Calculated properties

Formula & Symmetry & System & expt. & Theory & Remark & Result \\
\hline
Ba3Fe2GeO9 & #164 & - & - & HLE17 & doubtful & DOS within ~0.4 eV of EF 0.322 states/eV per atom \\
CoNi5 & #12 & - & - & r²SCAN-L & - & net spin moment 0.8 Bohr magnetons per atom \\
Fe2Co3Ga & #65 & - & - & DFT (r2SCAN) & - & DOS within ~0.2 eV of EF 0.203 states/eV per atom; spin polarization near the Fermi level 67.57 %; maximum local spin moment 2.992 Bohr magnetons \\
PtPdSe3S & #2 & 42% unlike-species pairs, P-1 ordering & - & r²SCAN+D3(BJ) & - & total energy with respect to the Cm-ordered phase 1.744 meV atom⁻¹ \\
COS & R3m & at 2 GPa & COS (R3m): highest zone-centre phonon 2004 cm⁻¹ (film, 65 K, infrared transmission at normal incidence) & PET-OMat-S+D3(BJ) (machine-learned potential) & without LO-TO splitting & maximum zone-center phonon frequency (no LO-TO splitting) 2030 cm⁻¹ \\
PdAg6 & #166 & - & - & EAM (force field) & without LO-TO splitting & maximum zone-center phonon frequency (no LO-TO splitting) 157 cm⁻¹ \\
ZnAl4As4S & #160 & - & - & hybrid DFT (HSE06) & - & mean atomic volume 22 Å3/atom \\
21H-silicon carbide & - & biaxially strained by +1.5% in the (0001) plane & - & EDIP (force field) & - & strain energy Es 7.216 meV atom⁻¹; average in-plane stress (σxx + σyy)/2 (tensile > 0) 7.315 GPa \\